{"formula": "AlB2-type B2Cr", "xc": "r2SCAN+D3", "V/N [A^3/atom]": 8, "lab value": "volume = 7.82 Å³/atom (diffraction)"}
{"formula": "Ba4Ru3O10", "sg": "Cmce", "xc": "DFT-PBEsol", "V/N [A^3/atom]": 14}
{"formula": "antifluorite Mg2Ge", "sg": "Fm-3m", "xc": "optB86b-vdW", "V/N [A^3/atom]": 22}
{"formula": "scheelite O4SrW", "sg": "I41/a, no. 88", "xc": "DFT-HSE06", "V/N [A^3/atom]": 15}
{"formula": "cubanite (CuFe2S3)", "xc": "DFT-PBE", "V/N [A^3/atom]": 18, "lab value": "volume = 18.68 Å³/atom (diffraction)"}
{"formula": "BKO2", "sg": "R-3c, no. 167", "xc": "HSE06+D3", "V/N [A^3/atom]": 14, "lab value": "volume = 14.37 Å³/atom (diffraction)"}
{"formula": "Mn2ZnAs2", "sg": "P-3m1", "xc": "rVV10", "V/N [A^3/atom]": 18, "lab value": "volume = 19.13 Å³/atom (diffraction)"}
{"formula": "CsIO3", "sg": "R3m, no. 160", "xc": "DFT (LDA)", "V/N [A^3/atom]": 18, "lab value": "volume = 20.37 Å³/atom (296 K, diffraction)"}
{"formula": "alpha-AsMn", "sg": "P63/mmc, no. 194", "xc": "MACE-MPA-0 (a learned potential that was trained on PBE), at its own relaxed structure and not DFT's", "V/N [A^3/atom]": 16, "lab value": "AsMn (Pnma): volume = 16.73 Å³/atom (diffraction)"}
{"formula": "alpha′-Ga2S3", "sg": "Cc, no. 9", "xc": "PBE+D3", "V/N [A^3/atom]": 21, "lab value": "volume = 21.34 Å³/atom (294 K, diffraction)"}
{"formula": "Ba2TiGe2O8", "sg": "Cmm2", "xc": "PBE0", "V/N [A^3/atom]": 16, "lab value": "volume = 15.61 Å³/atom (diffraction)"}
{"formula": "BeBr2", "sg": "Ibam, no. 72", "xc": "BEEF-vdW", "V/N [A^3/atom]": 30, "lab value": "volume = 26.77 Å³/atom (diffraction)"}
{"formula": "Ce6S17Si4", "sg": "P-1, no. 2", "xc": "DFT-PBE", "V/N [A^3/atom]": 24, "lab value": "volume = 23.41 Å³/atom (diffraction)"}
{"formula": "FeSi-type GaPd", "xc": "PBE0", "V/N [A^3/atom]": 15, "lab value": "volume = 14.68 Å³/atom (295 K, diffraction)"}
{"formula": "orthopyroxene-type GeMnO3", "xc": "SCAN", "V/N [A^3/atom]": 12, "lab value": "volume = 12.07 Å³/atom (diffraction)"}
{"formula": "hcp Zn", "sg": "P63/mmc", "xc": "optB86b-vdW", "V/N [A^3/atom]": 15, "lab value": "volume = 15.21 Å³/atom (diffraction)"}
{"formula": "L12 Pd3Sn", "sg": "Pm-3m", "xc": "revPBE", "V/N [A^3/atom]": 17, "lab value": "volume = 15.71 Å³/atom (diffraction)"}
{"formula": "rock-salt LaTe", "sg": "Fm-3m", "xc": "RPBE", "V/N [A^3/atom]": 35, "lab value": "volume = 33.32 Å³/atom (diffraction)"}
{"formula": "o-PSi", "xc": "vdW-DF2", "V/N [A^3/atom]": 23, "lab value": "volume = 20.64 Å³/atom (293 K, diffraction)"}
{"formula": "C40 Si2Ta", "xc": "r2SCAN+rVV10", "V/N [A^3/atom]": 14, "lab value": "volume = 14.47 Å³/atom (diffraction)"}
{"formula": "Al11NaO17", "sg": "P63/mmc, no. 194", "xc": "vdW-DF-cx", "V/N [A^3/atom]": 11, "lab value": "volume = 10.53 Å³/atom (diffraction)"}
{"formula": "CdCl2-type CoCl2", "sg": "R-3m", "xc": "DFT-PBE", "V/N [A^3/atom]": 24, "lab value": "volume = 21.09 Å³/atom (diffraction)"}
{"formula": "Rh2SnV", "sg": "I4/mmm, no. 139", "xc": "BEEF-vdW", "V/N [A^3/atom]": 16, "lab value": "volume = 15.04 Å³/atom (diffraction)"}
{"formula": "Al6BeO10", "sg": "P21/c, no. 14", "xc": "HSEsol", "V/N [A^3/atom]": 8}
{"formula": "β-O3U", "xc": "LAK", "V/N [A^3/atom]": 16, "lab value": "O3U (Pm-3m): volume = 17.82 Å³/atom (diffraction)"}
{"formula": "rhombohedral CsGeCl3", "sg": "R3m", "xc": "B3LYP", "remark": "it relaxed far from the starting structure", "V/N [A^3/atom]": 38}
{"formula": "Cs2AgSbCl6 double perovskite", "sg": "Fm-3m", "xc": "DFT-PBE", "V/N [A^3/atom]": 32, "lab value": "volume = 30.32 Å³/atom (213 K, diffraction)"}
{"formula": "α-NbO2", "sg": "I41/a, no. 88", "xc": "rev-vdW-DF2", "V/N [A^3/atom]": 12, "lab value": "volume = 11.59 Å³/atom (diffraction)"}
{"formula": "heazlewoodite (Ni3S2)", "xc": "revPBE", "V/N [A^3/atom]": 14, "lab value": "volume = 13.60 Å³/atom (diffraction)"}
{"formula": "AsI3", "sg": "R-3, no. 148", "xc": "DFT-r2SCAN", "V/N [A^3/atom]": 43, "lab value": "volume = 40.19 Å³/atom (diffraction)"}
{"formula": "CsSbS2", "sg": "P21/c", "xc": "DFT-PBE", "V/N [A^3/atom]": 35, "lab value": "volume = 32.64 Å³/atom (diffraction)"}
{"formula": "portlandite CaH2O2", "xc": "r2SCAN+rVV10", "V/N [A^3/atom]": 10, "lab value": "volume = 10.96 Å³/atom (diffraction)"}